monoclinic Zn16Nb7AsN24 (Pm)
functional: r2SCANh
calculated E_gap: 3.13 eV

NaInTe2 (I-42d)
functional: hybrid DFT (HSE06)
calculated E_gap: 2.11 eV

monoclinic RuAsS (P21)
functional: hybrid DFT (HSE06)
calculated E_gap: 0.75 eV
expt.: RuAsS (arsenopyrite type, P21/c): optical gap = 1.2 eV (298 K, approximate, diffuse reflectance)

BaGe4O9 (P321)
functional: DD-r2SCANH with spin-orbit coupling
calculated E_gap: 6.92 eV

tetragonal Bi2InO4F (P4/mmm)
functional: hybrid DFT (HSE06)
calculated E_gap: 2.49 eV

monoclinic KTaSBr4 (C2)
functional: HSE06+D3
calculated E_gap: 2.82 eV

monoclinic Y15GaGe16O56 (Cm)
functional: hybrid DFT (HSE06)
calculated E_gap: 5.01 eV

Ra2Ga2O5 (Pbca)
functional: hybrid DFT (HSE06)
calculated E_gap: 4.27 eV

Zn2GeTe4 (I-42m)
functional: hybrid DFT (HSE06)
calculated E_gap: 1.21 eV

monoclinic Li4CrO5 (C2/c)
functional: hybrid DFT (HSE06)
calculated E_gap: 2.55 eV

tetragonal strontium tungstate
functional: r2SCAN+rVV10
calculated E_gap: 4.93 eV

Ba2ZnTeO6 (R-3m)
functional: hybrid DFT (HSE06)
calculated E_gap: 4.00 eV
expt.: band gap = 3.52 eV (12-layer polytype, powder, UV-visible absorption)

rhombohedral ZnInAsSe (R3m)
functional: hybrid DFT (HSE06)
calculated E_gap: 1.02 eV

rhombohedral InSiS3 (R-3)
functional: HSE06 with spin-orbit coupling
calculated E_gap: 2.21 eV

tetragonal Mn2Ni5Si (P4/mmm)
functional: DFT (r2SCAN)
calculated E_gap: 0.00 eV

monoclinic AlTaO3 (C2/m)
functional: hybrid DFT (HSE06)
calculated E_gap: 0.95 eV

monoclinic CaPt2Al3 (C2/m)
functional: DFT (r2SCAN)
calculated E_gap: 0.00 eV

chalcopyrite CaGeN2
functional: DD-r2SCANH with spin-orbit coupling
calculated E_gap: 4.64 eV

tetragonal Li2HgSiTe4 (I-42m)
functional: HSE06+D3
calculated E_gap: 1.74 eV

monoclinic SrAl2O4 (strontium aluminate) (P21/c)
functional: hybrid DFT (HSE06)
calculated E_gap: 6.16 eV
expt.: SrAl2O4 (P21): band gap = 6.5 eV

orthorhombic InAl2N3 (Cmc21)
functional: hybrid DFT (HSE06)
calculated E_gap: 3.55 eV

trigonal AlSiSe3 (P-31m)
functional: hybrid DFT (HSE06)
calculated E_gap: 2.61 eV

spinel magnesium indium sulfide
functional: DD-RSH-CAM with spin-orbit coupling
calculated E_gap: 3.32 eV

orthorhombic LaPt5Sn3 (Cmcm)
functional: DFT (r2SCAN)
calculated E_gap: 0.00 eV